Simulation summary

B2Si13Sn15 (P1), middle pair by DFT (PBE) (remark: doubtful) => E(pair) − E(isolated defects) 0.030 eV
InGaSe2 (#186), Br_Se (next to 3 Ga), -1.5% equibiaxial strain parallel to (0001), Br doping level 25% by revPBE+D3(BJ) => calculated electronic gap between occupied and empty levels 0.000 eV
Ni2AgTe4 (#227) by LAK => calculated band gap 0.00 eV
zinc-blende GaAs (F-43m) by GFN1-xTB (tight binding) => vL (polycrystal) 4.297 km/s, polycrystalline transverse sound velocity 2.313 km/s, Debye temperature from elastic wave velocities 266.1 K; vs experimental value: longitudinal speed of sound 5.12 km/s, transverse speed of sound 3.35 km/s (single crystal, 300 K, piezoelectrically active shear mode), Debye temperature 345 K (calorimetric, low-temperature T^3 limit of the heat capacity)
HfSn2SSe5 (#8) by rev-vdW-DF2 => formation energy -0.68 eV/atom
TiTaNbC3 (Cm), neutral Ta-on-Ti antisite, under +0.75% of biaxial strain in the (10-10) plane, 24-atom cell, from the pure elements by MACE-MPA-0 (machine-learned potential) => E_f 0.57 eV
LaLuO3 (Pnma), (001) surface, 11.6 Å film by DFT (PBEsol) => surface energy σ 1.21 J/m^2
Ga4SbP3 (#215) by PBE+D3 => calculated band gap 0.25 eV